Computed values

Calculations on Na2Rb2Se3S3 in #8 with DFT (PBE) yield an electron effective mass m* of 0.34 m₀. Calculations on gallium antimonide (GaSb) with DFT (LDA) (remark: without LO-TO splitting) yield a top zone-centre optical mode of 229 1/cm. Experiment gives it a highest zone-centre phonon of 225.6 cm⁻¹ (zinc blende, Raman scattering). With DFT (PBE), we obtain for BiCuO2 in #156 (P = 16 GPa) (remark: doubtful) a mean distance to the closest neighbouring atom of 2.178 angstrom and a d_min(Cu–first shell) of 2.159 angstrom. Calculations on NbTiN2 in #25 with SevenNet-l3i5 (machine-learned potential) (remark: without LO-TO splitting) yield a top zone-centre optical mode of 509 1/cm. Calculations on ZrMoNiSi2 in I-4m2 with DFT (PBE) yield a D_calc of 6.505 g cm⁻³, a mean distance to the closest neighbouring atom of 2.486 angstrom, a lattice parameter a of 3.813 angstrom, a unit cell dimension c of 10.61 angstrom and an avg. NN distance at the Mo site (4 neighbors) of 2.418 angstrom. Calculations on TiAl2SrO6 in #164 with MACE-MPA-0 (machine-learned potential) yield a B0 of 146 GPa. Calculations on Sn2Co3Mn3 in #38 (biaxially strained by -1% in the (001) plane) with DFT (LDA) yield a net magnetic moment μ of 1.16 μB per atom. Calculations on Mg5CuO6 in P2/m with DFT (PBE) yield a ΔEf of -2.32 eV per atom.